First-principles data

## Mo2C [Pnnm]
DFT (PBE) results
mean atomic volume: 12.5 A^3/atom

## ordered YBr0.5Cl2.5 [Amm2]
r2SCAN+rVV10 results
mean atomic volume: 31.1 A^3/atom

## SnMo6S8 [R-3]
r2SCAN meta-GGA results
mean atomic volume: 18.9 A^3/atom
observed: volume 18.43 Å³/atom (diffraction)

## LiGaO2 [P4_12_12]
r2SCAN meta-GGA results
mean atomic volume: 11.1 A^3/atom
observed: LiGaO2 (Pna21): volume 10.75 Å³/atom (diffraction)

## LuTlH3 [Pm-3m]
r2SCAN meta-GGA results
mean atomic volume: 13.6 A^3/atom

## beta-SbO2 [C2/c]
r2SCANh results
mean atomic volume: 12.7 A^3/atom
observed: volume 12.66 Å³/atom (diffraction)

## K3NiMn2O6 [C2/m]
r2SCAN+U+rVV10 results
mean atomic volume: 12.4 A^3/atom

## PrAu2Si2 [I4/mmm]
DFT (PBE) results
mean atomic volume: 19.5 A^3/atom
observed: volume 18.87 Å³/atom (diffraction)